## SnSe₂, isolated sheet, ε_biax = -1.2% in plane
DFT-LDA results
E_strain: 3.564 meV/atom
average in-plane stress (tensile positive): -1.088 N/m

## A15 V₃Ga
SCAN results
remark: doubtful: it includes the strain energy of another functional's geometry
E_f: -0.26 eV per atom

## ordered Sn₀.₅Si₀.₅O₂ (Cmmm)
DFT-LDA results
cell volume per atom: 9.9 Å³/atom

## Ru3SiGe4 (P3m1), -1.5% biaxial strain in the (0001) plane
DFT (r2SCAN) results
density of states within about 0.2 eV of the Fermi energy: 0.695 states/eV per atom
E_strain: 4.393 meV/atom
mean in-plane normal stress in the tension-positive convention: -2.466 GPa

## orthorhombic LiCuVO₄, ε_biax = -4.5% in the (010) plane
DFT (r2SCAN) results
net magnetization: 0.14 Bohr magnetons per atom
experiment: unstrained LiCuVO4 (Imma): saturation moment per atom = 0.1643 μB (single crystal, in a saturating field, along c, 1.3 K, pulsed-field magnetisation)

## LaCuS₂ (P2₁/c), +2% uniaxial strain parallel to [010]
DFT (PBE) results
cell volume per atom: 21.3 Å³/atom
experiment: unstrained LaCuS2 (P21/c): volume = 20.86 Å³/atom (diffraction)

## In₂AlP₂Sb (Imm2), (001) plane strained biaxially by -3%, remaining dimensions unchanged
MACE-MPA-0 (machine-learned potential) results
E_strain: 22.95 meV/atom
mean in-plane normal stress in the tension-positive convention: -4.838 GPa

## VSeO₅ (Pnma)
DFT (PBE) results
remark: doubtful
density of states within about 0.4 eV of the Fermi energy: 0.192 states/eV per atom
spin polarization P close to the Fermi level: 88.85 %

## Na3Sb (Pmm2), at 4 GPa
DFT (PBEsol) results
cell volume per atom: 23.9 Å³/atom
experiment: Na3Sb (P63/mmc) at ambient pressure: volume = 29.48 Å³/atom (diffraction)

## VFeSi (F4̄3m)
PET-OMat-S (machine-learned potential) results
lowest zone-centre optic mode frequency (negative when imaginary): 252.6 cm⁻¹

## Ga2TeSe (P3m1), -0.8% uniaxial strain along [11-20]
HSE06@PBE results
calculated band-gap energy: 0.72 eV
experiment: GaTe0.5Se0.5 (alloy, monoclinic, C2/m): band gap = 1.8 eV (nanostructure, photoluminescence)

## Rb₂SnF₆ (P3̄m1)
DFT (PBE) results
crystal density: 4.055 g cm⁻³
⟨d_NN⟩: 2.232 Å
lattice parameter a: 6.193 Å
unit-cell parameter c: 4.976 Å
average distance from the Sn site to its 6 nearest neighbors: 2.004 Å

## AgGaSSe (Amm2)
DFT-LDA results
cell volume per atom: 19.7 Å³/atom

## Ba₂PSbO₆ (Fm3̄m)
DFT-LDA results
average electron effective mass: 0.40 m_0

## 4H-CdI₂
r2SCAN+rVV10 results
bulk modulus B_0: 19 GPa
experiment: CdI2 (phase not stated): bulk modulus = 17.4 GPa

## B2 MgAu (Pm3̄m)
MACE-MPA-0 (machine-learned potential) results
bulk modulus B_0: 75 GPa

## MoSeTe (P6̄m2)
HSE06@PBE results
calculated band-gap energy: 1.07 eV

## LaSc2S4Br (P4/mmm)
hybrid DFT (HSE06) results
calculated min. direct gap: 1.522 eV

## NaCrO₂ (C2/m)
DFT (PBEsol) results
minimum first-shell coordination distance d_min of Na: 2.328 Å
longest Na bond length in the first coordination shell: 2.342 Å

## SiO₂ (P6₂22)
DFT (PBEsol) results
cell volume per atom: 13.8 Å³/atom
experiment: volume = 13.23 Å³/atom (diffraction)

## PbZrO₃ (P4mm), (100) plane strained biaxially by +3.6%, remaining dimensions unchanged
DFT (PBEsol) results
remark: doubtful
directional harmonic mean hole mass ⟨1/m_h*⟩⁻¹: 0.617 m_0

## Pb2ZrTiO6 (P4mm)
GLLB-SC results
calculated band-gap energy: 4.16 eV

## TiFe₃O₆ (R3)
DFT (r2SCAN) results
remark: doubtful: it includes the strain energy of another functional's geometry
E_f: -2.14 eV per atom

## Ti₃Co₃Ge₂Si (P6̄2m), ε_biax = +1% in the (0001) plane
DFT (PBEsol) results
net magnetization: 0.09 Bohr magnetons per atom